First-principles data

| crystal | symmetry | case | measured | functional | remark | result |
|---|---|---|---|---|---|---|
| ReNi | P4/mmm | - | - | r2SCAN | - | V/N 12.6 Å3/atom |
| AlSe | P63/mmc | temperature: 300, grain: 20 | - | Boltzmann equation in r2SCAN+rVV10 | - | lattice thermal conductivity (κ_xx + κ_yy + κ_zz)/3 at 300 K (r2SCAN, BTE) 23.88 W m-1 K-1; smallest eigenvalue of the κ_L tensor at 300 K (r2SCAN-BTE) 1.99 W m-1 K-1; lattice thermal conductivity anisotropy ratio κ_max/κ_min at 300 K (BTE, r2SCAN) 17.48; average relative linewidth ⟨Γ/ω⟩ at 300 K from the r2SCAN phonon Boltzmann equation 0.62 %; r2SCAN BTE coherent share of κ_lat at 300 K 0.14 %; average κ_lat (r2SCAN+vdW, 300 K, grain size 20 nm) 4.61 W m-1 K-1 |
| CaCu5-type GdFe5 | - | - | - | r2SCAN | - | formation energy per atom 0.00 eV per atom |
| Mg2Mn3Al | P63/mmc | - | - | r2SCAN | - | largest atomic magnetic moment 3.67 μ_B; net magnetization 0.00 T; absolute value of the spin polarization at E_F 0.00 %; energy change from FM to the most stable non-FM ordering -115 meV per magnetic atom |
| PbZrO3 | R-3 | - | PbZrO3 (Pbam): thermal conductivity = 0.0136 W/(cm K) (ceramic, 345.2 K, 74.5% dense, measured in vacuum) | Boltzmann equation in r2SCAN+rVV10 | - | r2SCAN BTE coherent share of κ_lat at 300 K 5.72 %; lattice thermal conductivity anisotropy ratio κ_max/κ_min at 300 K (BTE, r2SCAN) 4.43; smallest eigenvalue of the κ_L tensor at 300 K (r2SCAN-BTE) 1.47 W m-1 K-1; average relative linewidth ⟨Γ/ω⟩ at 300 K from the r2SCAN phonon Boltzmann equation 2.50 %; lattice thermal conductivity (κ_xx + κ_yy + κ_zz)/3 at 300 K (r2SCAN, BTE) 4.83 W m-1 K-1 |
| BaMn2O(PO4)2 | C2 | - | - | Boltzmann equation in r2SCAN+U | - | relative contribution of phonon coherences to the lattice thermal conductivity at 300 K (BTE, r2SCAN+U) 10.17 %; average phonon linewidth-to-frequency ratio at 300 K from the Boltzmann transport equation with r2SCAN+U 2.29 % |
| CdGa2GeAs4 | I-42m | - | - | HSE06 | - | computed direct gap E_g^dir 0.91 eV; computed E_g (with SOC) 0.80 eV |
| delafossite CuFeO2 | R-3m | - | - | r2SCAN+U with independent particles and r2SCAN+U's gap, where absorption reaches 1 per μm | by direct transitions alone, 0.23 eV above the indirect gap | E(α = 1 μm⁻¹) 1.54 eV |
| OsPt4 | R-3m | - | - | r2SCAN | - | V/N 15.0 Å3/atom |
| TlPb | R-3m | - | - | r2SCAN | - | V/N 30.6 Å3/atom |
| MnInTeO6 | Pc | - | - | r2SCAN+U | - | mean free path at which the normalized cumulative κ_ph reaches 0.5 at 300 K in r²SCAN+U BTE calculations 46.3 nm; four-phonon contribution to the total scattering rate of heat-carrying phonons at 300 K (BTE, r2SCAN+U) 3.8 % |
| BaRh2Si9 | C2/c | - | - | HSE06 | - | computed bandgap energy 0.34 eV |
| ZnSiSb2 | I-42d | - | - | Meep, on r2SCAN+rVV10 with the gap of HSE06 | - | 193 nm extinction ratio as a wire-grid polarizer 16.0 dB; TM transmittance of the wire-grid polarizer at 193 nm 33 % |
| LiSrBi | Pnma | carriers: both | - | HSE06 | - | minimum vertical separation between the two highest valence bands near the VBM (HSE06) 0.10 eV |
| BaSi | Cmcm | - | formation enthalpy = -100 kJ/mol (give or take 0.03, by Knudsen effusion) | r2SCAN+rVV10 | - | formation energy per atom -0.56 eV per atom |
| hexagonal La2O3 | - | - | - | an optimally tuned hybrid (PBE-based, with a spin-orbit correction) | - | offset of the lowest direct gap above the band gap, calculated with the optimally tuned hybrid 0.13 eV |
| BiInS | C2/m | - | - | vdW-DF-cx | - | density ρ 6.94 g cm⁻³; ΔE vs. competing phases 57 meV atom⁻¹ |
| Pr3In2Sn3 | Cmcm | - | - | r2SCAN | - | G-modulus 35 GPa; elastic modulus (E) 88 GPa |
| ordered Mg0.5Zn0.5O | Pna21 | temperature: 300 | - | r2SCAN | - | lattice thermal conductivity κ_L in the c direction at 300 K from the phonon BTE with the r2SCAN functional 26.91 W m-1 K-1 |
| skutterudite Ge3Ir2S3 | - | - | - | r2SCAN, of the electrons alone, at long wavelengths | - | birefringence 0.023; index of refraction (n) 3.463 |
| Ba3Ru2O9 | C2/c | gap: HSE06, wavelength: 589, thickness: 30 | - | r2SCAN+U with independent particles and HSE06's gap, at long wavelengths | - | independent-particle refractive index in the long-wavelength limit 2.45; IPA birefringence Δn(0) in the static limit 0.163 |
| beta-AuSe | C2/m | temperature: 300 | - | Boltzmann equation in PET-OMat, on a structure that the potential relaxed and DFT didn't | without scattering by electrons | mean LTC at 300 K (phonon Boltzmann equation, machine-learned force field) 4.43 W m-1 K-1; highest principal lattice thermal conductivity at 300 K from the Peierls–Boltzmann equation with a machine-learned force field 9.66 W m-1 K-1; average isotopically pure lattice thermal conductivity at 300 K (BTE, machine-learning potential) 4.46 W m-1 K-1 |
| Ag2In2Te3S | C2 | - | - | HSE06 | - | computed bandgap energy 1.06 eV |
| rhombohedral LaAlO3 | - | - | refractive index = 2 (single crystal, at 611 nm) | r2SCANh, of the electrons alone, at long wavelengths | - | birefringence 0.014; index of refraction (n) 2.052 |
| RbSc(SeO3)2 | P63mc | - | - | r2SCAN | - | G-modulus 24 GPa; elastic modulus (E) 61 GPa |
| TbNiGa | Pnma | - | - | r2SCAN | - | formation energy per atom -0.67 eV per atom |
| ordered PtSe0.25S0.75 | P-4m2 | - | - | HSE06 | - | computed bandgap energy 1.58 eV |
| Sr2Cu2O5 | Pbam | - | - | r2SCAN | - | density ρ 5.75 g cm⁻³; ΔE vs. competing phases 53 meV atom⁻¹; cohesion energy 4.59 eV per atom; electronic density of states at the Fermi level N(E_F) 0.26 per eV per atom |
| BiSbTeSe2 | R3m | - | - | r2SCAN+rVV10 | - | density ρ 6.83 g cm⁻³; ΔE vs. competing phases -3 meV atom⁻¹; cohesion energy 2.97 eV per atom |
| calcite-type VBO3 | R-3c | - | - | Boltzmann equation in the hybrid HSE06 | without scattering by spins | κ_ph anisotropy ratio (max/min, 300 K, HSE06-BTE) 1.07; LTC in the most thermally resistive direction at 300 K from the phonon Boltzmann equation at the HSE06 level 32.17 W m-1 K-1; average κ_L at 300 K (HSE06, BTE) 33.76 W m-1 K-1; κ_l,avg (HSE06, T = 300 K, grain size 50 nm) 17.0 W m-1 K-1 |
| SrLaZnRuO6 | P21 | temperature: 300 | - | Boltzmann equation in r2SCAN | - | average relative linewidth ⟨Γ/ω⟩ at 300 K from the r2SCAN phonon Boltzmann equation 3.27 %; r2SCAN BTE coherent share of κ_lat at 300 K 15.43 % |
| Mg2TaN3 | Cmc21 | - | - | r2SCAN | - | highest principal lattice thermal conductivity (LTC) at 300 K from an r2SCAN phonon BTE calculation 37.59 W m-1 K-1 |